When zinc selenite (ZnSeO3) in Pbca, no. 61 is calculated with optB88-vdW, the a-axis length is 6.258 angstrom, the unit cell dimension b is 12.112 angstrom and the c-axis lattice parameter is 7.163 angstrom. Experiment gives it a = 6.225, b = 11.976, c = 7.188 Å (diffraction, on the paper's own axes).

When Hf5Sn3 in P63/mcm is calculated with PET-OMATPES (a learned potential that was trained on r2SCAN), at its own relaxed structure and not DFT's, the formation energy is -0.43 eV atom⁻¹.

When jadarite LiNaHSiB3O8 is calculated with HSE06+D3, the stiffness matrix element C33 is 132 GPa, the stiffness matrix element C44 is 35.3 GPa and the stiffness matrix element C66 is 31.4 GPa.

We ran CAM-B3LYP on CuLa3O2S3 in Pnma, no. 62 (using the r²SCAN-relaxed structure) and found that its computed Eg (direct) is 4.66 eV.

We ran r2SCAN+rVV10, corrected for spin-orbit coupling on FeLa4Sb2Se10 in Pbcm, no. 57 and found that its formation energy is -1.51 eV atom⁻¹.

When tetragonal dimanganese antimonide in P4/nmm, no. 129 is calculated with SCAN, the magnetic moment is 0.31 μB per atom. In experiments on Mn2Sb (P4/nmm), the saturation moment per atom is 0.633 μB.

When Zr5Pb3 in P63/mcm is calculated with HSE06+D3, the formation energy is -0.46 eV atom⁻¹. When it is measured, the formation enthalpy is -404 kJ/mol (give or take 0.032, by direct synthesis calorimetry).

When lead monoxide (PbO) in P4/nmm, no. 129 is calculated with r2SCAN, the energy of cohesion is 4.08 eV atom⁻¹. When it is measured, the cohesive energy is 3.4214 eV per atom (red, 0 K).

When calcite-type manganese(II) carbonate is calculated with B3LYP, the computed Eg (direct) is 5.62 eV.

When beta-potassium chromate(VI) is calculated with PET-OMATPES (a learned potential that was trained on r2SCAN), at its own relaxed structure and not DFT's, the formation energy is -2.17 eV atom⁻¹. As measured, it has a formation enthalpy of -1403.7 kJ/mol (298 K).

We ran optB88-vdW on beta-Mo2Bi2O9 and found that its formation energy is -1.94 eV atom⁻¹.

When zircon dysprosium vanadate is calculated with r2SCAN+D3, the formation energy is -3.32 eV atom⁻¹.